Simulation summary

r2SCAN meta-GGA run on Ta5Cu [P4/mmm] finished: atomic volume = 17 Å3/atom
N12 run on Br2KTl [R-3m], fixed KTlI2 cell finished: bulk elastic modulus = 5 GPa
PET-MAD-S 1.6 (machine-learned potential) run on AsSc3Te5Y3 [Cm] finished: heat of formation = -1.5 eV per atom
HSE06+D3 run on C10H12N2O8Se2 [P-1] finished: computed E_gap = 5.3 eV
optB88-vdW run on Ag2CeN2 [P-3m1], ε_biax = +2.4% in the (0001) plane finished: density of states within about 0.2 eV of the Fermi energy = 0.104 states/eV per atom
HSE06 hybrid DFT run on HfO4W [I41md] (remark: doubtful) finished: computed direct gap E_g,dir = 0.499 eV
PET-OMat-S (machine-learned potential) run on WCo4Ga3 [P4/mmm] finished: isotropic shear modulus μ (Hill approximation) = 88.72 GPa, Hill-averaged Young's modulus = 231.2 GPa, C11 = 304.1 GPa, C12 = 132.2 GPa, C13 = 162.6 GPa, C33 = 239.1 GPa
r2SCAN meta-GGA run on Mo3Sb [Pm-3n], ε_biax = +2% in the (001) plane finished: density of states within about 0.2 eV of the Fermi energy = 0.683 states/eV per atom, E_strain = 17.30 meV atom⁻¹, direction-averaged in-plane stress σ_ip (positive for tension) = 8.251 GPa
r2SCAN meta-GGA run on PbS3Sn2 [Immm] finished: ρ_calc = 5.937 g cm⁻³, mean distance to the closest neighbouring atom = 2.901 Å, lattice parameter a = 4.144 Å, b lattice parameter = 5.867 Å, length of lattice vector c = 12.44 Å, average distance from the S site to its 6 nearest neighbors = 2.933 Å
PET-OMAD-S (machine-learned potential) run on AlMgSbTe4 [I-4] finished: atomic volume = 33 Å3/atom
GGA-PBEsol run on In5NiY3 [P-62m] finished: heat of formation = -0.5 eV per atom
TM run on CoNiAg2 [P-6m2] finished: computed E_gap = 0.0 eV
r2SCAN meta-GGA run on TiAl3Cu12 [Fmm2], -1% uniaxial strain along [100] finished: maximum first-shell Cu–neighbour separation r_max = 2.663 Å, mean ε_trans = 0.251 %
GW (G0W0@r2SCAN) run on Sr2CuF6 [Cmce] finished: computed E_gap = 7.5 eV
r2SCAN meta-GGA run on V7Pt [I4/mmm] finished: atomic volume = 13 Å3/atom
MACE-MPA-0 (machine-learned potential) run on GeTa [F-43m] finished: atomic volume = 24 Å3/atom
r2SCAN meta-GGA run on N2Zn3 [Fmmm], -2.4% [001] uniaxial strain finished: maximum first-shell Zn–neighbour separation r_max = 2.216 Å, mean ε_trans = 0.637 %
DFT-LDA run on PbSe2Zn [Pmmn] finished: isotropic shear modulus μ (Hill approximation) = 18.03 GPa, Hill-averaged Young's modulus = 47.69 GPa, Poisson's ratio from the Hill-averaged bulk and shear moduli = 0.323
r2SCAN meta-GGA run on AgCdCuGeSe2Te2 [P1], +2% [010] uniaxial strain finished: maximum first-shell Ag–neighbour separation r_max = 2.768 Å, mean ε_trans = -0.794 %
PET-OMAD-S+D3(BJ) (machine-learned potential) run on C7H7BrN2S [P-1], pressure: 2 GPa finished: atomic volume = 10 Å3/atom; vs observed: C7H7BrN2S (P-1) at ambient pressure: volume 11.90 Å³/atom (100 K, diffraction)
PET-OMAD-S (machine-learned potential) run on ordered Mg0.5Hg0.5SiAs2 [C2] finished: atomic volume = 24 Å3/atom
DFT-LDA run on BiSe3Te [P21/m] finished: density of states within about 0.2 eV of the Fermi energy = 0.389 states/eV per atom
r2SCAN+D4 run on C14H12O8S4 [P-1], -1% [001] uniaxial strain (remark: doubtful) finished: average electron effective mass = 3.14 m_e
r2SCAN meta-GGA run on MoPt3 [R-3m] finished: lattice parameter a = 2.775 Å, length of lattice vector c = 27.51 Å, ρ_calc = 18.50 g cm⁻³, mean distance to the closest neighbouring atom = 2.738 Å
r2SCAN meta-GGA run on Co2Pt [P-3m1] finished: density of states within about 0.2 eV of the Fermi energy = 0.703 states/eV per atom, ⟨v_F⟩ = 4.559 10⁵ m/s, spin polarization ratio near the Fermi energy = -57.40 %, max. atomic spin moment m_s = 2.020 Bohr magnetons
HSE06 hybrid DFT run on CsKTeSe [P3m1], -1.2% uniaxial strain along [11-20] finished: mean ε_trans = 0.456 %
HSEsol run on Ag4AlGa [Pmc21] finished: density of states within about 0.4 eV of the Fermi energy = 0.196 states/eV per atom
GGA-PBEsol run on AuInSr2 [Amm2] finished: heat of formation = -0.5 eV per atom
rev-vdW-DF2 run on ordered Sn0.5Ge0.5Se0.5Te1.5 [Cmc21] finished: computed E_gap = 0.0 eV
GGA-PBEsol run on OSiY [R-3m] finished: optical constant k at λ = 193 nm = 1.972
r2SCAN+rVV10 run on Mn2CrS6 [C2/m] finished: density of states within about 0.2 eV of the Fermi energy = 0.278 states/eV per atom, spin polarization ratio near the Fermi energy = 72.77 %, max. atomic spin moment m_s = 3.143 Bohr magnetons
r2SCAN meta-GGA run on Co2Sn3Y3 [C2/m], ε_biax = -1.5% in the (001) plane finished: lattice parameter a = 16.23 Å, b lattice parameter = 4.289 Å, length of lattice vector c = 5.095 Å, ρ_calc = 7.038 g cm⁻³, mean distance to the closest neighbouring atom = 2.713 Å, shortest Sn–neighbor distance in the first coordination shell = 2.483 Å